Ca2Au2Cd3 (No. 12) by BEEF-vdW => density of states N(E) averaged over approximately E_F ± 0.2 eV 0.447 states/eV per atom
rutile MoO2 (No. 136) by DFT-LDA (remark: doubtful: the cells may differ in a second way, such as a distortion that only some of them made, so their differences needn't come from the stated change) => net magnetization 0.46 μB/atom
TiTe2, 2D sheet by DFT (PBEsol) (remark: without LO-TO splitting) => ω_max(Γ) 277 1/cm
B2 TaRu (No. 221) by DFT (r2SCAN) => E_form -0.31 eV atom⁻¹
Ti3Nb3Ge4 (Amm2) by DFT (r2SCAN) => lattice parameter along the a axis 3.509 Å, b-axis length 9.611 Å, lattice parameter c 9.668 Å, ρ_calc 7.261 g/cm³, nearest-neighbor distance averaged over all atoms 2.580 Å, shortest Nb–neighbor distance in the first coordination shell 2.630 Å
La6InGe2 (P-62m) by PET-OMat-S (machine-learned potential) => compression modulus 43 GPa
Cd5Li4 (No. 139) by GAM => E_form -0.07 eV atom⁻¹
MgCu2Cl6 (C2/m) by rVV10 => softest optical mode frequency at q = 0 (negative if unstable) -125.8 1/cm
FeMnAl2 (No. 123) by DFT (r2SCAN) (remark: doubtful: it relaxed to a cell whose proportions differ from the given one's by over 8%) => c33 166.4 GPa, c44 13.44 GPa, highest spin magnetic moment among all atomic sites 3.328 μB
RuSb (No. 62) by DFT (PBEsol) => density of states N(E) averaged over approximately E_F ± 0.2 eV 0.981 states/eV per atom
MnCo2Ni9 (No. 123) by DFT (PBEsol) => volume per atom 10.6 Å³/atom
Mo3Re5 (No. 123) by DFT (r2SCAN) => E_form 0.12 eV atom⁻¹
ScAuAl (No. 190), +1.6% (10-10) biaxial strain by SG4 => density of states N(E) averaged over approximately E_F ± 0.4 eV 0.478 states/eV per atom, mean in-plane normal stress in the tension-positive convention 2.809 GPa
B4P2AsSb (P3m1) by optPBE-vdW => G_VRH 119.8 GPa, modulus of elasticity (Hill average) 273.9 GPa, c11 300.8 GPa, c12 48.59 GPa, c13 23.88 GPa
KSbF6 (Fm-3m), +1.5% uniaxial strain along [001] by DFT (PBEsol) => static relative permittivity 3.2
InAlO3 (No. 161) by hybrid DFT (HSE06) => calculated band-gap energy 4.19 eV
ordered In0.5Ga0.5Sb0.5As0.5 (No. 6) by DFT (r2SCAN) => E_form -0.28 eV atom⁻¹
W2Ir3Zn (P4/mmm) by DFT (PBEsol) => volume per atom 14.4 Å³/atom
MnPd9Au2 (P4/mmm) by BEEF-vdW => volume per atom 16.2 Å³/atom
Ca2Au4GaGe3 (P-4m2) by MACE-MPA-0 (machine-learned potential) => compression modulus 70 GPa
Y3Pt4As4 (Immm) by hybrid DFT (HSE06) => calculated band-gap energy 0.00 eV
C12H12N2Te2 (No. 2), under 1.5 GPa by r²SCAN+D3(BJ) (remark: doubtful: the cell isn't fully relaxed) => volume per atom 10.2 Å³/atom; vs lab value: C12H12N2Te2 (P-1) at ambient pressure: volume = 11.63 Å³/atom (93 K, diffraction)
CH5NO2 (No. 7), under 4 GPa by HSE06+D3 => lattice parameter along the a axis 3.388 Å, b-axis length 4.463 Å, lattice parameter c 8.755 Å, ρ_calc 1.582 g/cm³, nearest-neighbor distance averaged over all atoms 1.096 Å; vs lab value: CH5NO2 (Pc): a = 3.775, b = 4.674, c = 9.095 Å (single crystal, 200 K, single-crystal X-ray diffraction, on the paper's own axes)
MnTiF6 (No. 148) by DFT (PBEsol) => volume per atom 14.1 Å³/atom
C4H4Cl2HgN2O (P21/c), at 1.5 GPa by r²SCAN+rVV10 => conduction-band effective mass 1.88 m₀
ScFe5 (No. 191), strained +1.5% in shear between [1-100] and [11-20] by DFT (PBEsol) => density of states N(E) averaged over approximately E_F ± 0.2 eV 0.893 states/eV per atom, electron spin polarization in an energy window around E_F 2.44 %, highest spin magnetic moment among all atomic sites 1.909 μB, ΔE vs. the undeformed cell 0.823 meV/atom, shearing stress 1.353 GPa
Ti3MoC3N (R3m) by hybrid DFT (HSE06) => density of states N(E) averaged over approximately E_F ± 0.2 eV 0.293 states/eV per atom
In2Ga2Al3Sb7 (No. 160) by WC => E_form -0.10 eV atom⁻¹
Ti3C2As (P63/mmc), -1% biaxial strain in the (10-10) plane by hybrid DFT (HSE06) => volume per atom 11.9 Å³/atom
FePt2Zn (No. 123), +1.2% (001) biaxial strain by DFT-LDA => mean in-plane normal stress in the tension-positive convention 3.076 GPa
PdGeS3 (No. 12) by r²SCAN+rVV10 => photon energy at which the absorption coefficient reaches 10 μm⁻¹ 2.154 eV, reflectance R at λ = 589 nm 32.66 %, index of refraction n for 589 nm light 3.622, extinction coefficient at 589 nm 0.389, index of refraction n for 193 nm light 2.214, extinction coefficient at 193 nm 1.493
Hg2Zn5Se7 (No. 119) by DFT (r2SCAN) => m_h* (harmonic average over directions) 0.241 m₀